Calculated properties

formula  symmetry  observed  theory  result
BeCs2Br4  Pnma  -  HSE06  theoretical E_g 5.94 eV
C4H16I4N2O2Pb  P2_1/c  -  r2SCAN+rVV10 shifted to the HSE06 gap  theoretical absorption onset energy minus bandgap 0.04 eV; direct-transition absorption onset at α = 10 × 10⁴ cm⁻¹ 3.15 eV; α_dir(589 nm) 0.00 per μm; ideal solar conversion efficiency of a 0.5 micron thick PV cell without phonon-assisted absorption 10.4 %
PrNiZn  P-62m  -  r2SCAN  CIE 1976 lightness 81; a* -5; CIELAB b* 1; CIELAB chroma C* 5
TiSb  P6_3/mmc  -  r2SCAN  Fermi-level density of states 0.49 per eV per atom
BaTiP2O8  C2/m  -  r2SCAN  elastic constant C11 95.3 GPa; elastic constant C12 55.7 GPa; elastic constant C13 27.8 GPa; elastic constant C22 218 GPa; elastic constant C23 54.3 GPa; elastic constant C33 121 GPa
C15H12Br2N2O3  Cc  -  r2SCAN+rVV10  theoretical E_g 2.46 eV
La2In3Si  Pmm2  -  r2SCAN  ε_2^inter(0.5 eV) 20; ε_2^inter(0.75 eV) 19; ε_2^inter(1 eV) 25; ε_2^inter(1.25 eV) 36; ε_2^inter(1.5 eV) 28; ε_2^inter(2 eV) 15
NiBa2SbN  P4/mmm  -  r2SCAN+rVV10  ε_2^inter(0.5 eV) 3.1; ε_2^inter(0.75 eV) 2.5; ε_2^inter(1 eV) 3.3; ε_2^inter(1.25 eV) 3.7; ε_2^inter(1.5 eV) 3.6; ε_2^inter(2 eV) 4.6
RuNb14Ta  P4/mmm  -  r2SCAN  volume 17.7 Å^3/atom
6H-perovskite Ir2ZrBa3O9  -  -  r2SCAN  elastic constant C11 247 GPa; elastic constant C12 93.1 GPa; elastic constant C13 104 GPa; elastic constant C33 289 GPa; elastic constant C44 64.0 GPa
C14H20N2O  P-1  -  r2SCAN+rVV10  effective hole mass along a direction tilted 6° from the c axis 5.8 m_0; effective hole mass along a direction tilted 2° from the normal to the b–c plane 11 m_0
CuBiOS  P4/nmm  band gap 1.1 eV (tetragonal ZrCuSiAs type, powder, 300 K, UV-Vis diffuse reflectance), band gap 1.07 eV (approximate)  HSE06  theoretical direct gap E_g^dir 1.55 eV; theoretical band-gap energy (incl. SOC) 0.97 eV; theoretical smallest same-k valence-to-conduction gap with SOC 1.07 eV
PdRh8  I4/mmm  -  r2SCAN  CIE 1976 lightness 92; a* 0.00; CIELAB b* 3; CIELAB chroma C* 3
BiAl2Au2  I4/mmm  -  r2SCAN  modulus of elasticity in shear 31.4 GPa; elastic modulus 85.1 GPa; Poisson's ratio (μ) 0.36; ρ 10.9 g/cc; inverse volume compressibility 97.6 GPa; A_U 0.87
Nb4Li3NaO12  Im-3  -  r2SCAN  average electron effective mass 0.57 m_0
ZrCuF6  I4/mmm  -  r2SCAN shifted to the HSE06 gap  direct-transition absorption onset at α = 1 × 10⁴ cm⁻¹ 4.62 eV; theoretical absorption onset energy minus bandgap 0.20 eV; direct-transition absorption onset at α = 10 × 10⁴ cm⁻¹ 9.50 eV; α_dir(589 nm) 0.00 per μm; ideal solar conversion efficiency of a 0.5 micron thick PV cell without phonon-assisted absorption 0.0 %
HfLa7  Fm-3m  -  r2SCAN  E_f 0.13 eV/atom
IrCaSr2  Pnma  -  r2SCAN  width of the hyperbolic frequency range 0.00 eV; average interband contribution to Im(ε) in the 800–2500 nm range 22
AuPd3P8  R-3  -  r2SCAN  avg. Bader vol. (Pd) 15.6 Å3; avg. Bader vol. (Au) 18.4 Å3; avg. Bader vol. (P) 16.2 Å3
LaBa3O4  C2/m  -  r2SCAN  λ at the reflectance dip 610 nm; reflectivity at the dip wavelength 1 %
Pd3NiSr2As4  P-4m2  -  r2SCAN  Drude plasma frequency 3.96 eV; rms Fermi velocity ⟨v_F²⟩^(1/2) 4.66 ×10⁵ m/s; figure of merit ρ_0λ 17.1 ×10⁻¹⁶ Ω m²; ω_p,min 1.64 eV; ω_p,max 4.71 eV; product of resistivity and electron mean free path along the most favourable axis 12.3 ×10⁻¹⁶ Ω m²
Cs2U2PuTe6  C2/m  -  r2SCAN+rVV10  avg. Bader vol. (Cs) 40.9 Å3; avg. Bader vol. (U) 23.6 Å3; avg. Bader vol. (Pu) 23.6 Å3; avg. Bader vol. (Te) 49.5 Å3
PtIr5Rh4  C2/m  -  r2SCAN  CIE 1976 lightness 91; a* -1; CIELAB b* 1; CIELAB chroma C* 1
YCa2  P-3m1  -  r2SCAN  avg. Bader vol. (Ca) 27.3 Å3; avg. Bader vol. (Y) 63.4 Å3